Calculated properties

DFT (PBE) gives cubic CaIn (Pm-3m) (+1% uniaxial strain along [111]) a density of states within about 0.2 eV of the Fermi energy of 0.502 states/eV per atom, a mean Fermi speed of 8.740 10⁵ m/s, a strain-induced change in total energy of 0.594 meV atom⁻¹ and a uniaxial stress (tension positive) of 0.718 GPa.
TPSS gives cubic Co2FeSi (Fm-3m) (remark: doubtful) a density of states within about 0.2 eV of the Fermi energy of 0.595 states/eV per atom and a spin polarization near the Fermi level of -40.97 %.
DFT-LDA gives hexagonal MoVS4 (P-6m2) (+1% biaxial strain in the (0001) plane) a density of states within about 0.2 eV of the Fermi energy of 0.513 states/eV per atom, a spin polarization near the Fermi level of -9.83 %, a largest on-site spin moment of 0.146 μB, a strain-induced change in total energy of 3.194 meV atom⁻¹ and an average in-plane normal stress (+ tensile, − compressive) of 2.922 GPa.
optB88-vdW gives orthorhombic BiNbZr2H6 (Amm2) (at 1.5 GPa) a density of states within about 0.2 eV of the Fermi energy of 0.405 states/eV per atom.
DFT-LDA predicts that tetragonal copper gallium diselenide (CuGaSe2) (P4/mmm) has a density of states within about 0.2 eV of the Fermi energy of 0.387 states/eV per atom, a mean Fermi speed of 7.828 10⁵ m/s and an energy per atom referenced to the I-42d structure of 202.1 meV atom⁻¹.
DFT (PBEsol) gives tetragonal Zn2HfZrO6 (P4/mmm) (remark: doubtful) a density of states within about 0.2 eV of the Fermi energy of 0.232 states/eV per atom.
LDA+SOC gives C11b tungsten disilicide (-1.5% biaxial strain in the (100) plane) a density of states within about 0.2 eV of the Fermi energy of 0.092 states/eV per atom.
DFT (PBE) gives trigonal Pt2Al3 (P-3m1) (at 5 GPa) a density of states within about 0.2 eV of the Fermi energy of 0.170 states/eV per atom.
vdW-DF-cx gives a two-dimensional (2D) nanosheet of ZrSeTe (-3% biaxial strain in its plane) a density of states within about 0.2 eV of the Fermi energy of 0.320 states/eV per atom, a strain-induced change in total energy of 15.27 meV atom⁻¹ and an avg. in-plane σ2D (tension > 0) of -1.899 N/m.
r2SCAN meta-GGA gives B2 ZrRu (Pm-3m) a density of states within about 0.2 eV of the Fermi energy of 0.251 states/eV per atom, a mean Fermi speed of 6.772 10⁵ m/s, a Drude plasma energy ħω_p averaged over directions of 4.726 eV and a direction-averaged ρλ of 17.78 10⁻¹⁶ Ω m².
As measured, unstrained Ni3Al (cubic Cu3Au type (L1_2), Pm-3m) has an ordered moment of 0.075 μB (for Ni, magnetisation). DFT (PBEsol) predicts that tetragonal trinickel aluminide (Ni3Al) (P4/mmm) (on the lattice of Cu3Al) has a density of states within about 0.2 eV of the Fermi energy of 0.957 states/eV per atom, a mean Fermi speed of 2.247 10⁵ m/s, a spin polarization near the Fermi level of -47.73 % and a largest on-site spin moment of 0.260 μB.
PBEsol+SOC gives NaBi (P4/mmm) a density of states within about 0.2 eV of the Fermi energy of 0.321 states/eV per atom and a mean Fermi speed of 9.376 10⁵ m/s.
r2SCAN meta-GGA gives monoclinic Hf2TiMoC4 (C2/m) (-1% uniaxial strain along [010]) a density of states within about 0.2 eV of the Fermi energy of 0.334 states/eV per atom, a strain-induced change in total energy of 1.767 meV atom⁻¹ and a uniaxial stress (tension positive) of -4.938 GPa.
DFT (PBE) gives monoclinic PtNiGeSi (Pm) (+1.5% uniaxial strain along [010], other dimensions held) a density of states within about 0.2 eV of the Fermi energy of 0.332 states/eV per atom, a strain-induced change in total energy of 1.630 meV atom⁻¹ and a uniaxial stress (tension positive) of 2.576 GPa.
DFT (PBEsol) predicts that AuSn2 (Fm-3m) has a density of states within about 0.2 eV of the Fermi energy of 0.531 states/eV per atom, a mean Fermi speed of 9.654 10⁵ m/s, a Drude plasma energy ħω_p averaged over directions of 7.771 eV and a direction-averaged ρλ of 8.651 10⁻¹⁶ Ω m².
DFT-LDA predicts that trigonal SnSeTe (P3m1) (-2.25% uniaxial strain along [1-100]) has a density of states within about 0.2 eV of the Fermi energy of 0.526 states/eV per atom, a mean Fermi speed of 6.773 10⁵ m/s, a strain-induced change in total energy of 2.320 meV atom⁻¹ and a uniaxial stress (tension positive) of -1.127 GPa.
revPBE gives Mn3Al (I4/mmm) (on the lattice of Mn3Ga) a density of states within about 0.2 eV of the Fermi energy of 0.797 states/eV per atom, a mean Fermi speed of 2.686 10⁵ m/s, a spin polarization near the Fermi level of -58.64 % and a largest on-site spin moment of 3.227 μB.
DFT (PBE) predicts that hexagonal Ti3Co3Ge2Si (P-6) has a density of states within about 0.2 eV of the Fermi energy of 0.800 states/eV per atom.
revPBE gives trigonal In2NSb (P3m1) a density of states within about 0.2 eV of the Fermi energy of 0.374 states/eV per atom and a mean Fermi speed of 4.854 10⁵ m/s.
DFT (PBE) gives tetragonal La2Ni2In (P4/mbm) a density of states within about 0.2 eV of the Fermi energy of 0.743 states/eV per atom.
DFT (PBEsol) gives Ag3In3Sb2 (Pmm2) a density of states within about 0.2 eV of the Fermi energy of 0.409 states/eV per atom.
DFT (PBEsol) predicts that a two-dimensional (2D) nanosheet of GeGa2Te4 has a density of states within about 0.2 eV of the Fermi energy of 0.260 states/eV per atom.
DFT (PBE) gives L12 TiPd3 (on the lattice of TiZn3) (remark: doubtful) a density of states within about 0.2 eV of the Fermi energy of 0.354 states/eV per atom.
DFT (PBE) predicts that trigonal Ti2S3Se (P3m1) has a density of states within about 0.2 eV of the Fermi energy of 0.216 states/eV per atom.